First-principles data

| Compound | Space group | Case | Functional | Remark | Result | measured |
|---|---|---|---|---|---|---|
| Na2CO3 | C2/m | +2.4% biaxial strain in the (100) plane | PBE | doubtful | directional harmonic mean hole mass ⟨1/m$_h$*⟩⁻¹ 3.159 m_0 | - |
| In$_2$O$_3$ | Pnma | - | PBEsol | - | theoretical E$_g$ (direct) 0.371 eV | In2O3 (cubic, Ia-3): band gap = 2.8 eV (direct) |
| alpha-Si$_3$N$_4$ | - | +1.5% (0001) biaxial strain | PBE | - | average volume per atom 10.9 Å³ per atom | unstrained Si3N4 (P31c): volume = 10.49 Å³/atom (diffraction) |
| PtInSn | F$\bar{4}$3m | +2.4% strain applied along the [001] axis | PET-MAD-S 1.6 (machine-learned potential) | - | strain energy E$_s$ 2.616 meV per atom; axial stress under uniaxial loading (tensile positive) 1.607 GPa | - |
| Mn$_2$Ni$_2$N | Cmmm | - | MACE-MPA-0 (machine-learned potential) | - | average volume per atom 11.0 Å³ per atom | - |
| Ba$_2$TiSnO$_6$ | Pmm2 | -1.6% strain applied along the [001] axis | PBEsol | - | theoretical E$_g$ (direct) 2.455 eV | - |
| Ag$_4$CoO$_3$ | Cc | - | PBE+U | - | largest local magnetic moment (spin contribution) 2.600 μ_B | - |
| Ba3HfTi2O9 | P4/mmm | +6.75% shear strain between [100] and [001] | PBEsol | - | avg. NN distance r$_{NN}$ 2.144 angstrom; shortest center-to-vertex distance in the Ti coordination polyhedron 1.951 angstrom; maximum first-shell bond length around titanium 2.034 angstrom | - |
| Sr$_3$O$_2$Se | P$\bar{3}$m1 | - | MACE-MPA-0+D3(BJ) (machine-learned potential) | - | Hill shear modulus 33.61 GPa; E$_{Hill}$ 85.59 GPa; second-order elastic constant C$_{11}$ 101.5 GPa; second-order elastic constant C$_{12}$ 40.79 GPa; second-order elastic constant C$_{13}$ 46.02 GPa; second-order elastic constant C$_{33}$ 97.86 GPa | - |
| WZ InAs | - | - | PBE | without LO-TO splitting | maximum zone-center phonon frequency (no LO-TO splitting) 203 cm⁻¹ | InAs (P63mc): highest zone-centre phonon = 217.2 cm⁻¹ (nanostructure, 78 K, Raman scattering) |
| L12 ScAl$_3$ | - | - | PBE | - | average volume per atom 17.3 Å³ per atom | - |
| Pt$_3$PdGe$_2$Si$_2$ | Pm | +3% (001) biaxial strain | r2SCAN+rVV10 | - | theoretical energy gap 0.00 eV | - |
| BaZrNi$_{10}$ | P6/mmm | +2% (0001) biaxial strain | PBE | - | a-axis lattice constant 5.003 angstrom; c-axis lattice parameter 7.912 angstrom; density ρ 7.897 g cm⁻³; avg. NN distance r$_{NN}$ 2.497 angstrom; shortest center-to-vertex distance in the Ni coordination polyhedron 2.399 angstrom; maximum first-shell bond length around nickel 2.888 angstrom | - |
| Na3Li3P2 | Pmmm | - | PBEsol | - | average volume per atom 25.4 Å³ per atom | - |
| WAl$_4$ | I4/m | -1.2% (100) biaxial strain | SevenNet-0 (machine-learned potential) | - | strain energy E$_s$ 1.062 meV per atom; direction-averaged in-plane stress σ$_{ip}$ (positive for tension) -0.981 GPa | - |
| Sr$_2$TiNbO$_6$ | P4/mmm | - | PBE | - | a-axis lattice constant 4.004 angstrom; c-axis lattice parameter 8.013 angstrom; density ρ 5.324 g cm⁻³; avg. NN distance r$_{NN}$ 2.147 angstrom; shortest center-to-vertex distance in the Sr coordination polyhedron 2.739 angstrom; maximum first-shell bond length around strontium 2.929 angstrom | - |
| Zn$_3$S$_2$Te | P3m1 | +2% (0001) biaxial strain | LDA | - | strain energy E$_s$ 6.906 meV per atom; direction-averaged in-plane stress σ$_{ip}$ (positive for tension) 2.667 GPa | - |
| NbAl | Cmme | cell parameters taken from WAl | optB86b-vdW | - | average DOS within approximately ±0.2 eV of the Fermi level 0.412 states/eV per atom; mean magnitude of the group velocity on the Fermi surface 5.705 10⁵ m/s | - |
| AgCoCrO$_4$ | Imma | - | PBE+U | - | ΔH$_f$ -1.24 eV/atom | - |
| NaCl-type AgF | - | - | RPBE | - | ΔH$_f$ -0.95 eV/atom | formation enthalpy = -204.6 kJ/mol, or -1.06 eV/atom (rock salt (B1), 298.15 K) |
| 10H-SiC | P3m1 | +2.4% (0001) biaxial strain | GFN1-xTB (tight binding) | - | average volume per atom 11.7 Å³ per atom | unstrained SiC (P3m1): volume = 10.34 Å³/atom (diffraction) |
| L12 Fe$_3$Ni | Pm$\bar{3}$m | uniaxial [001] strain of +1%, laterally clamped | PBEsol | - | avg. NN distance r$_{NN}$ 2.460 angstrom; shortest center-to-vertex distance in the Ni coordination polyhedron 2.460 angstrom; maximum first-shell bond length around nickel 2.473 angstrom | - |
| SiSb | Fm-3m | - | PBEsol | - | density ρ 5.696 g cm⁻³; avg. NN distance r$_{NN}$ 2.795 angstrom; a-axis lattice constant 5.591 angstrom; shortest distance between silicon and a neighbouring atom 2.795 angstrom | - |
| TaMn2 | P63/mmc | -1.6% biaxial strain in the (0001) plane | PBEsol | - | average DOS within approximately ±0.4 eV of the Fermi level 1.374 states/eV per atom; strain energy E$_s$ 9.347 meV per atom; direction-averaged in-plane stress σ$_{ip}$ (positive for tension) -7.297 GPa | - |